| crystal | space group | system | method | volume [Å³ per atom] | experimental value |
|---|---|---|---|---|---|
| tetragonal LuMo$_2$Si$_2$ | I4/mmm | - | DFT-HSE06 | 17.0 | - |
| LiCuInAlS4 | I-4 | - | DFT-PBEsol | 20.0 | - |
| K2GaCl5 | I4mm | - | DFT-r2SCAN | 29.4 | - |
| beta-elemental tin | - | -0.8% biaxial strain in the (100) plane | DFT-r2SCAN | 27.3 | unstrained Sn (I41/amd): volume = 27.05 Å³/atom (diffraction) |
| cubic CrV$_3$ | Fm$\bar{3}$m | - | r²SCAN-L | 12.8 | - |
| tetragonal zircon bismuth orthovanadate | I4$_1$/amd | - | DFT (LDA) | 13.9 | volume = 14.63 Å³/atom (diffraction) |
| monoclinic AgCaPtSr | C2 | - | AM05 | 25.6 | - |
| Ru7Ir | Fmm2 | - | DFT-PBEsol | 13.4 | - |